Computed values

PBE run on Li₂TiTa intermetallic in Pmm2 finished: formation energy = 0.33 eV atom⁻¹
vdW-DF run on MoVS4, sheet finished: DOS within ~0.2 eV of E_F = 0.566 states/eV per atom
PET-OMAD-S (machine-learned potential) run on hexaindium heptasulfide in P2₁/m finished: formation energy = -0.55 eV atom⁻¹
LDA run on InGaAs2 in R3m, on the lattice of InGaP2 finished: calculated energy gap = 0.32 eV [experiment: Ga0.5In0.5As (alloy, F-43m): band gap 0.72 eV (polycrystal, 300 K, direct, n = 5e16 to 2.5e18 cm-3, photoconductivity)]
CHGNet 0.3.0 (machine-learned potential) run on cuprite copper(I) oxide finished: atomic volume = 13.1 A^3/atom [experiment: volume 12.97 Å³/atom (diffraction)]
MACE-MPA-0 (machine-learned potential) run on lithium nickel oxide in C2/m, +4.5% (100) biaxial strain finished: energy relative to the unstrained structure = 20.46 meV atom⁻¹, mean in-plane stress (negative in compression) = 6.384 GPa
PW91 run on indium gallium aluminum nitride In₂GaAl₃N₆ in P3m1 finished: effective mass of electrons = 0.32 m0
vdW-DF-cx run on ordered VNiSn₀.₂₅Si₀.₇₅ in P4̄3m finished: net magnetization = 0.32 Bohr magnetons per atom
PET-OMat-S (machine-learned potential) run on fcc silver, under uniaxial strain of +1% in the [001] direction finished: energy relative to the unstrained structure = 0.194 meV atom⁻¹, longitudinal stress in uniaxial tension (+) or compression (−) = 0.367 GPa
PBE run on Mg3Cu3As4 in P-43m, +2% biaxial strain in the (001) plane finished: atomic volume = 20.8 A^3/atom
PBEsol run on hexagonal tungsten mononitride in P6̄m2, under uniaxial strain of +3.6% in the [11̄00] direction finished: atomic volume = 10.3 A^3/atom [experiment: unstrained WN (P-6m2): volume 10.23 Å³/atom (diffraction)]
HSE06 run on indium cadmium fluoride In₂CdF₄ in I4/mmm finished: calculated min. direct gap = 3.576 eV
PBE run on hafnium nitride in P6₃/mmc, relaxed from P63/mmc finished: DOS within ~0.2 eV of E_F = 0.263 states/eV per atom, Fermi-surface average of v_F = 4.981 10⁵ m/s
PET-OMAD-S (machine-learned potential) run on TaTi3Si4 in Pmmm, +0.8% uniaxial strain along [100] finished: energy relative to the unstrained structure = 0.273 meV atom⁻¹, longitudinal stress in uniaxial tension (+) or compression (−) = 0.785 GPa
MACE-MPA-0 (machine-learned potential) run on ordered In₀.₅Ga₀.₅Sb₀.₅As₀.₅ in P3m1 finished: formation energy = -0.14 eV atom⁻¹
PBE+D4 run on Sb2 Se1 Te2 in R3m, -1.6% (0001) biaxial strain finished: energy relative to the unstrained structure = 3.846 meV atom⁻¹, mean in-plane stress (negative in compression) = -1.313 GPa